Simulation summary

GGA-PBE gives Zn<sub>5</sub>C<sub>2</sub>Te in P-62m, hexagonal a cell length a of 6.385 Å, a cell parameter along the c axis of 3.872 Å, a density of 5.813 g/cm³, a mean distance to the closest neighbouring atom of 2.115 Å, a minimum first-shell distance around Zn of 1.936 Å and a largest Zn–ligand distance in the first coordination shell of 2.069 Å.
GGA-PBEsol predicts that MnFeCo<sub>3</sub>Ni<sub>3</sub> in R-3m, rhombohedral (+1.6% biaxial strain in the (0001) plane) has a cell length a of 5.000 Å, a cell parameter along the c axis of 12.04 Å, a density of 8.856 g/cm³, a mean distance to the closest neighbouring atom of 2.473 Å, a minimum first-shell distance around Fe of 2.473 Å and a largest Fe–ligand distance in the first coordination shell of 2.500 Å.
GGA-PBE gives BaSrTi2O6 in R3m (-2% biaxial strain in the (0001) plane) a cell length a of 5.545 Å, a cell parameter along the c axis of 14.07 Å, a density of 5.542 g/cm³, a mean distance to the closest neighbouring atom of 2.053 Å, a minimum first-shell distance around Ti of 1.882 Å and a largest Ti–ligand distance in the first coordination shell of 1.884 Å.
r²SCAN predicts that KAgBr<sub>2</sub> in P-3m1, trigonal has a cell length a of 4.292 Å, a cell parameter along the c axis of 7.354 Å, a density of 4.342 g/cm³, a mean distance to the closest neighbouring atom of 3.013 Å, a minimum first-shell distance around K of 3.254 Å and a largest K–ligand distance in the first coordination shell of 3.677 Å.
GGA-PBEsol gives Si<sub>4</sub>CGe<sub>3</sub> in Amm2, orthorhombic (-1% uniaxial strain along [010]) a cell length a of 3.687 Å, a unit-cell parameter b of 7.443 Å, a cell parameter along the c axis of 10.61 Å, a density of 3.905 g/cm³, a mean distance to the closest neighbouring atom of 2.197 Å and a minimum first-shell distance around C of 2.088 Å.
r2SCAN+D3(BJ) gives B6N5P in Amm2 a cell length a of 6.735 Å, a unit-cell parameter b of 2.603 Å, a cell parameter along the c axis of 13.75 Å, a density of 2.286 g/cm³ and a mean distance to the closest neighbouring atom of 1.480 Å.
GGA-PBE predicts that Cd5ZnSSe5 in Pm (+2.4% uniaxial strain along [010]) has a cell length a of 7.366 Å, a unit-cell parameter b of 4.384 Å, a cell parameter along the c axis of 10.50 Å, a density of 5.163 g/cm³, a mean distance to the closest neighbouring atom of 2.598 Å and a minimum first-shell distance around Zn of 2.484 Å.
GGA-PBE gives TiVGeSi<sub>3</sub> in C2, monoclinic (+0.8% uniaxial strain along [001]) a cell length a of 4.761 Å, a unit-cell parameter b of 8.229 Å, a cell parameter along the c axis of 4.919 Å, a density of 5.056 g/cm³, a mean distance to the closest neighbouring atom of 2.537 Å and a minimum first-shell distance around Ti of 2.550 Å.
DFT-LDA predicts that BaPbZr<sub>2</sub>O<sub>6</sub> in Pmm2, orthorhombic (-3% biaxial strain in the (001) plane) has a cell length a of 4.005 Å, a unit-cell parameter b of 8.003 Å, a cell parameter along the c axis of 4.305 Å, a density of 7.496 g/cm³, a mean distance to the closest neighbouring atom of 2.125 Å and a minimum first-shell distance around O of 1.980 Å.
r²SCAN gives GaAlNAs in P3m1, trigonal (-3% biaxial strain in the (0001) plane) a cell length a of 3.475 Å, a cell parameter along the c axis of 6.035 Å, a density of 4.884 g/cm³, a mean distance to the closest neighbouring atom of 2.039 Å, a minimum first-shell distance around N of 1.876 Å and a largest N–ligand distance in the first coordination shell of 1.876 Å.
GGA-PBE gives Fe12Ni11C6 in Fm-3m a cell length a of 10.39 Å.
GGA-PBEsol predicts that Ba<sub>2</sub>LaTaO<sub>6</sub> in R-3, rhombohedral (-2% biaxial strain in the (0001) plane) has a cell length a of 6.014 Å, a cell parameter along the c axis of 15.07 Å, a density of 7.288 g/cm³, a mean distance to the closest neighbouring atom of 2.162 Å, a minimum first-shell distance around Ba of 2.654 Å and a strain perpendicular to the (0001) plane of 2.505 %.
GGA-PBEsol predicts that NiAs-type MoN in P63/mmc has a cell length a of 2.831 Å, a cell parameter along the c axis of 5.646 Å, a density of 9.319 g/cm³ and a mean distance to the closest neighbouring atom of 2.160 Å. Experiment gives MoN (hexagonal) a density of 9.18 g/cm³ (theoretical density).
r²SCAN gives Pt<sub>2</sub>Pd<sub>2</sub>GeSi<sub>3</sub> in Pm, monoclinic (-1.2% uniaxial strain along [100]) a cell length a of 5.559 Å, a unit-cell parameter b of 3.602 Å, a cell parameter along the c axis of 6.082 Å, a density of 10.36 g/cm³, a mean distance to the closest neighbouring atom of 2.430 Å and a minimum first-shell distance around Pt of 2.415 Å.
GGA-PBE gives AgSbSeTe in P3m1, trigonal a cell length a of 4.235 Å, a cell parameter along the c axis of 6.922 Å, a density of 6.735 g/cm³, a mean distance to the closest neighbouring atom of 2.953 Å, a minimum first-shell distance around Se of 2.924 Å and a largest Se–ligand distance in the first coordination shell of 2.959 Å.
GGA-PBEsol gives H₄Li₄O₁₀SSe in No. 1 (+0.5% uniaxial strain along [100]) a cell length a of 4.878 Å, a unit-cell parameter b of 5.537 Å, a cell parameter along the c axis of 8.302 Å, a density of 2.344 g/cm³, a mean distance to the closest neighbouring atom of 1.470 Å and a minimum first-shell distance around Li of 1.919 Å.
GGA-PBEsol predicts that TaCrMo<sub>2</sub>N<sub>4</sub> in P-6m2, hexagonal (-1.5% uniaxial strain along [11-20]) has a cell length a of 2.819 Å, a cell parameter along the c axis of 11.14 Å, a density of 10.52 g/cm³, a mean distance to the closest neighbouring atom of 2.115 Å, a minimum first-shell distance around Ta of 2.161 Å and a largest Ta–ligand distance in the first coordination shell of 2.171 Å.
GGA-PBEsol predicts that CdZnSe<sub>2</sub> in P3m1, trigonal (-2% uniaxial strain along [1-100]) has a cell length a of 4.077 Å, a cell parameter along the c axis of 6.863 Å, a density of 5.563 g/cm³, a mean distance to the closest neighbouring atom of 2.486 Å, a minimum first-shell distance around Cd of 2.594 Å and a largest Cd–ligand distance in the first coordination shell of 2.624 Å.
GGA-PBE gives Ba<sub>2</sub>TiPbO<sub>6</sub> in P4/mmm, tetragonal (at 7.5 GPa) a cell length a of 4.122 Å, a cell parameter along the c axis of 8.190 Å, a density of 7.466 g/cm³, a mean distance to the closest neighbouring atom of 2.167 Å, a minimum first-shell distance around Ti of 1.903 Å and a largest Ti–ligand distance in the first coordination shell of 2.061 Å.
GGA-PBE predicts that X1-LSO (-0.75% biaxial strain in the (001) plane) has a cell length a of 9.056 Å, a unit-cell parameter b of 6.547 Å, a cell parameter along the c axis of 6.727 Å, a density of 7.735 g/cm³, a mean distance to the closest neighbouring atom of 1.843 Å and a minimum first-shell distance around Si of 1.627 Å. When Lu2SiO5 (P21/c) is measured, a = 8.987, b = 6.706, c = 6.595 Å (X-ray diffraction, on the paper's own axes). When unstrained Lu2SiO5 (C2/c) is measured, the density is 7.4 g/cm³ (298 K, Ce-activated).
GGA-PBE gives In<sub>2</sub>PSb in P3m1, trigonal a cell length a of 4.440 Å, a cell parameter along the c axis of 7.331 Å, a density of 5.073 g/cm³, a mean distance to the closest neighbouring atom of 2.662 Å, a minimum first-shell distance around Sb of 2.795 Å and a largest Sb–ligand distance in the first coordination shell of 2.871 Å.
GGA-PBE gives TaNbV2O10 in Pm (+2% uniaxial strain along [010]) a cell length a of 4.014 Å, a unit-cell parameter b of 3.808 Å, a cell parameter along the c axis of 12.33 Å, a density of 4.720 g/cm³, a mean distance to the closest neighbouring atom of 1.796 Å and a minimum first-shell distance around Ta of 1.837 Å.
GGA-PBEsol gives Mn<sub>2</sub>NCl in P3m1, trigonal (no spin) a cell length a of 3.130 Å, a cell parameter along the c axis of 5.444 Å, a density of 5.727 g/cm³ and a mean distance to the closest neighbouring atom of 1.909 Å.
GGA-PBEsol gives CaCl2-type calcium bromide (-1% uniaxial strain along [010]) a cell length a of 6.544 Å, a unit-cell parameter b of 6.782 Å, a cell parameter along the c axis of 4.311 Å, a density of 3.469 g/cm³, a mean distance to the closest neighbouring atom of 2.871 Å and a minimum first-shell distance around Ca of 2.871 Å. As measured, CaBr2 (Pnnm) has a = 6.584, b = 6.871, c = 4.342 Å (diffraction, on the paper's own axes). As measured, unstrained CaBr2 (rhombic, Pnnm) has a density of 3.38 g/cm³.